Calculated properties

AM05 gives hexagonal CdTe (remark: without LO-TO splitting) a top zone-centre optical mode of 141 1/cm. When CdTe (F-43m) is measured, the highest zone-centre phonon is 141 cm⁻¹ (Raman scattering).
GGA-PBEsol gives PtSnSe4 (Imma) (remark: without LO-TO splitting) a top zone-centre optical mode of 230 1/cm.
r²SCAN gives Ga4In3PAs6 (Cm) (remark: without LO-TO splitting) a top zone-centre optical mode of 344 1/cm.
r²SCAN gives ZnAg2SiO4 (Pc) (-1% [001] uniaxial strain) (remark: without LO-TO splitting) a top zone-centre optical mode of 931 1/cm.
GGA-PBEsol gives ZnPdAgMg (F-43m) (remark: without LO-TO splitting) a top zone-centre optical mode of 269 1/cm.
r²SCAN predicts that Cu2Ni (C2/m) (at the lattice parameters of PtCu2) (remark: without LO-TO splitting) has a top zone-centre optical mode of 192 1/cm.
GGA-PBEsol predicts that GaNbO4 (I-4m2) (remark: without LO-TO splitting) has a top zone-centre optical mode of 668 1/cm.
MACE-MPA-0 (machine-learned potential) predicts that SnGa4O8 (C2/m) (remark: without LO-TO splitting) has a top zone-centre optical mode of 708 1/cm.
DFT-LDA predicts that Cu3Au-type Ir3Zr (remark: without LO-TO splitting) has a top zone-centre optical mode of 215 1/cm.
GGA-PBEsol gives GaCuPt2 (P4/mmm) (remark: without LO-TO splitting) a top zone-centre optical mode of 218 1/cm.
GGA-PBEsol gives BeZn2S3 (P3m1) (at 1 GPa) (remark: without LO-TO splitting) a top zone-centre optical mode of 593 1/cm.
MACE-MPA-0 (machine-learned potential) predicts that Ti3N (R-3c) (remark: without LO-TO splitting) has a top zone-centre optical mode of 521 1/cm.
r²SCAN predicts that MnCaF6 (R-3) (-1.5% [0001] uniaxial strain) (remark: without LO-TO splitting) has a top zone-centre optical mode of 632 1/cm.
r²SCAN predicts that CdCu2SiSe4 (Pmn2_1) (+1% [010] uniaxial strain) (remark: without LO-TO splitting) has a top zone-centre optical mode of 410 1/cm.
HSE12 predicts that CdAg2SiSSe3 (Cm) (remark: without LO-TO splitting) has a top zone-centre optical mode of 487 1/cm.
GGA-PBEsol predicts that Hf4AgC2S (P-6m2) (remark: without LO-TO splitting) has a top zone-centre optical mode of 600 1/cm.